compound & symmetry & theory & remark & E$_{form}$ [eV/atom] & experimental value \\
\hline
LuBiSi$_{2}$O$_{7}$ & C2 & HSE06 & - & -2.8 & - \\
AuAgSn$_{4}$ & I$\bar{4}$m2 & r2SCAN & - & 0.1 & - \\
Pb2HgSTe2 & I4/mmm & r2SCAN & - & -0.3 & - \\
EuSe$_{2}$ (europium diselenide) & Immm & OFR2 & doubtful: it includes the strain energy of another functional's geometry & -1.4 & - \\
Mn5Ni & P-62m & vdW-DF-cx & doubtful: it includes the strain energy of another functional's geometry & -0.1 & - \\
IrGe & F$\bar{4}$3m & r2SCAN & - & 0.2 & IrGe (Pnma): formation enthalpy = -0.343 eV per atom (by direct synthesis calorimetry) \\
Sr2Rh2GeSi & P4mm & HSE06 & doubtful: it includes the strain energy of another functional's geometry & -0.9 & - \\
Sn2BiScSe2S3 & Cm & PET-OMat-S (machine-learned potential) & - & -0.8 & - \\
Pb2HgSSe2 & Cmc21 & r2SCAN & - & -0.5 & - \\
Ag$_{2}$PdAu$_{9}$ & C2/m & HSE06 & doubtful: it includes the strain energy of another functional's geometry & -0.1 & - \\
Sn4SSeTe2 & C2/m, #12 & LAK & doubtful: it includes the strain energy of another functional's geometry & -0.2 & - \\
Li$_{6}$Cu$_{2}$In & Immm & SOGGA11 & - & -0.2 & - \\
C9H6FNO3Se & P-1 & r2SCAN+D3(BJ) & - & -0.1 & - \\
Au$_{3}$BiTe$_{4}$ & C2/m & PBEsol & - & -0.1 & - \\
Mo$_{3}$Rh$_{4}$Co & Cmm2 & LDA & doubtful: it includes the strain energy of another functional's geometry & -0.1 & - \\
PtCoGeSi & Pm & SevenNet-0 (machine-learned potential) & - & -0.5 & - \\
In$_{2}$AlSbAs$_{2}$ & P$\bar{3}$m1 & HSE06 & doubtful: it includes the strain energy of another functional's geometry & -0.1 & - \\
Ge7Se6Te & C2/m & PBEsol & - & -0.2 & - \\
Ca$_{2}$CoOsO$_{6}$ & I4/m & r2SCAN & - & -2.1 & - \\
HgO & P63mc & LDA & doubtful & -0.4 & HgO (Pnma): formation enthalpy = -21.6 kcal/mol (291 K) \\
BaPd$_{2}$O$_{4}$ & P2$_{1}$/m & PBEsol & doubtful: two programs disagree under PBEsol & -1.1 & - \\
Ta2Pt3 & Cmcm & SOGGA & - & -0.7 & - \\
Zn$_{3}$Se$_{2}$Te & P3m1 & r2SCAN & - & -0.7 & - \\
SbGaO3 & Cm & MACE-MPA-0 (machine-learned potential) & - & -1.7 & - \\